When ordered In0.6Al0.4P0.6As0.4 (space group No. 44) (+1% equibiaxial strain in (001)) is calculated with r2SCAN meta-GGA, the calculated band gap is 1.3 eV. We ran HSE06 hybrid DFT on BiRbSeTe (space group No. 160) and found that its calculated band gap is 1.7 eV. When barium aluminate (BaAl2O4) (space group No. 40) (+2% equibiaxial strain in (001)) is calculated with DD-RSH-CAM, the calculated band gap is 7.7 eV. Experimentally, BaAl2O4 (P63) has an optical gap of 6.5 eV (roughly, at 10 K, by ultraviolet excitation spectroscopy, on a powder). When TiSn2S3Se3 (space group No. 156) (1 GPa) is calculated with DSH, the calculated band gap is 1.2 eV. When Cs4Li4PoTe3 (space group I4mm) is calculated with vdW-DF-C09, the calculated band gap is 2.2 eV. When AuKCsP (space group No. 40) (using the RbKAuP cell parameters) is calculated with HSE06 hybrid DFT, the calculated band gap is 1.6 eV. When ZnO2 (space group Pa-3) (+1% biaxial strain in the (110) plane) is calculated with QSGW, the calculated band gap is 6.0 eV. When ZnO2 (Pa-3) is measured, the band gap is 4.6 eV (nanostructure, optical absorption). We ran r2SCANh on GaLiSSe (space group No. 24) (-1% equibiaxial strain in (010)) and found that its calculated band gap is 3.8 eV.